Task: estimate the DFT-PBEsol result for monoclinic Cu-Ni-Sn-Bi compound CuNi3Sn2Bi [Cm] (-2% strain applied along the [001] axis).
Answer: calculated electronic band gap 0.0 eV

Q: What does DFT-PBE give for α-BiB3O6 [C2]?
A: The V/N is 12 Å3/atom.
In the lab, it shows a volume of 11.13 Å³/atom (diffraction).